Calculated properties

monoclinic VPt2Se4Te2 (C2/m, monoclinic)
functional: rSCAN
density of states within about 0.2 eV of the Fermi level: 0.318 states/eV per atom
spin polarisation near the Fermi level: 39.00 %
largest spin moment on one atom: 1.749 μB

tetragonal BaSrTi2O6 (I4mm, tetragonal), -2% isotropic strain within the (100) plane
functional: PBEsol
lattice constant c: 7.805 Å
density: 5.775 g/cm³
mean distance to the nearest neighbour: 2.103 Å
shortest distance from Ti to its first shell of neighbours: 1.934 Å
longest distance from Ti to its first shell of neighbours: 1.969 Å
strain normal to the (100) plane: 1.189 %

hexagonal Ti2MoC2Si (P6_3mc, hexagonal)
functional: PBE
volume: 11.9 Å³/atom

TaVS5 (P2/m), at 2 GPa
functional: PBEsol
longest distance from V to its first shell of neighbours: 2.632 Å
change in volume: -3.819 %

rhombohedral WTi4C5 (R-3m, rhombohedral), -0.75% isotropic strain within the (0001) plane
functional: PBEsol
lattice constant a: 3.016 Å
lattice constant c: 37.56 Å
density: 7.332 g/cm³
mean distance to the nearest neighbour: 2.139 Å
shortest distance from W to its first shell of neighbours: 2.152 Å
longest distance from W to its first shell of neighbours: 2.152 Å

MgO (Fm-3m)
functional: PBEsol
transverse speed of sound in a polycrystal: 5.963 km/s
elastic Debye temperature: 929.8 K
measured: transverse speed of sound = 6.04 km/s (rock salt, polycrystal), Debye temperature = 945 K (300 K, from elastic constants)

tetragonal ScPb2TaO6 (P4/mmm, tetragonal), Pmmm initial structure
functional: r2SCAN
energy relative to the P4/mmm structure: 0.00 meV/atom

lautite (CuAsS), -1% isotropic strain within the (001) plane
functional: PET-OMAD-S (machine-learned potential)
volume: 18.8 Å³/atom
measured: unstrained CuAsS (Pnma): volume = 19.37 Å³/atom (diffraction)

SiGe (Cm), at 1.5 GPa
functional: r2SCAN
lowest optical phonon at the zone centre (negative if imaginary): 95.67 cm⁻¹

MnBi2S4, two-dimensional (2D) nanosheet, biaxially strained in plane by -0.5%
functional: PBEsol
largest spin moment on one atom: 4.250 μB
energy relative to the unstrained cell: 0.501 meV/atom
mean in-plane stress, positive in tension: -0.674 N/m

trigonal LaYSc2O6 (P-3m1, trigonal)
functional: SevenNet-0 (machine-learned potential)
volume: 14.6 Å³/atom

tetragonal HfVO4 (I4_1md, tetragonal)
functional: MACE-MPA-0 (machine-learned potential)
shear modulus (Hill average): 88.56 GPa
Young's modulus (Hill average): 231.2 GPa
elastic constant C11: 388.5 GPa
elastic constant C12: 52.72 GPa
elastic constant C13: 140.3 GPa
elastic constant C33: 341.9 GPa

InGa4P3As2 (R3m)
functional: AM05
energy of formation: -0.33 eV/atom

rhombohedral AgBS2 (R3m, rhombohedral)
functional: PET-OMat-S (machine-learned potential)
energy of formation: 0.03 eV/atom

CuPt-ordered GaP0.5As0.5 (R3m, rhombohedral), with the lattice vectors of Al2PAs
functional: PBE
bulk modulus: 70 GPa

TiMo3Se4Te4 (P3m1)
functional: LDA
computed band gap: 0.00 eV

trigonal AgPd (P3m1, trigonal), +1.2% isotropic strain within the (11-20) plane
functional: AM05
volume: 15.7 Å³/atom

monoclinic ordered SnS1.25Se0.75 (Cm, monoclinic), ordered Cm structure with 54% unlike-atom pairs
functional: r2SCAN+D3(BJ)
remark: doubtful: it includes the strain energy of another functional's geometry
energy relative to the Cm order with 33% unlike pairs: -3.840 meV/atom

orthorhombic HfSi2O6 (C222, orthorhombic)
functional: PBE0
computed band gap: 7.39 eV

trigonal Al2GaP2As (P3m1, trigonal), under uniaxial strain of +1% in the [11-20] direction
functional: HSE06@PBE
computed band gap: 1.82 eV

alpha-cristobalite SiO2
functional: rSCAN
remark: doubtful: it includes the strain energy of another functional's geometry
energy of formation: -2.94 eV/atom
measured: formation enthalpy = -908.3 kJ/mol (298 K)

rhombohedral Hg6SSe5 (R3, rhombohedral)
functional: r2SCAN
elastic constant C44: 11.23 GPa
Poisson's ratio (Hill average): 0.378
longitudinal speed of sound in a polycrystal: 2.950 km/s
transverse speed of sound in a polycrystal: 1.306 km/s
elastic Debye temperature: 142.9 K

trigonal ZrSSe (P3m1, trigonal)
functional: PBE+D3(BJ)
shear modulus (Hill average): 26.89 GPa
Young's modulus (Hill average): 65.26 GPa
elastic constant C12: 25.26 GPa
elastic constant C13: 9.39 GPa
elastic constant C33: 47.32 GPa

hexagonal BN (P6_3/mmc, hexagonal), +1.2% isotropic strain within the (0001) plane
functional: r2SCAN
remark: doubtful
hole mass (harmonic mean over directions): 1.250 m_e